First-principles data

r²SCAN+D3 gives chalcopyrite ZnSiP₂ (space group I4̄2d, #122) a volume of 18.6 Å³ per atom.
MS2 gives alpha-Li₂O a theoretical band gap of 5.37 eV. When it is measured, the band gap is 8.0 eV (single crystal).
DFT-LDA gives BaTe₄O₉ (space group C2/c, #15) a volume of 15.8 Å³ per atom. When it is measured, the volume is 16.88 Å³/atom (293 K, diffraction).
HSEsol gives marcasite-type FeSe2 (space group Pnnm) a bulk modulus of 127 GPa. In experiments on FeSe2 (Pnnm), the bulk modulus is 114.1 GPa (marcasite type (ferroselite), single crystal, 298 K, third-order Birch-Murnaghan fit, pressure derivative fixed at 4.6, X-ray diffraction under pressure).